How well do first-principles methods describe L12 Mn3Sb (Pm-3m)?

Lattice constant a. Calculations give 4.063 Å with r2SCAN meta-GGA. Measurements give 4.002 Å (diffraction) and 3.998 Å (X-ray diffraction).